Crystal, Symmetry, Case, observed, Method, Result
tetragonal tin(IV) fluoride, "I4/mmm, tetragonal", +1.6% biaxial strain in the (001) plane, unstrained SnF4 (I4/mmm): volume = 13.01 Å³/atom (diffraction), r2SCAN+D3(BJ), mean atomic volume 13.2 Å³ per atom
monoclinic AgMo, "P2_1/m, monoclinic", -, -, PET-OMat-S (machine-learned potential), mean atomic volume 16.7 Å³ per atom
hexagonal NiPr2As2, "P6_3/mmc, hexagonal", -, -, PBE, mean atomic volume 23.2 Å³ per atom
2H-silicon carbide, -, +2% biaxial strain in the (0001) plane, "unstrained SiC (2H, P63mc): band gap = 3.2 eV", HSE06, calculated electronic band gap 3.46 eV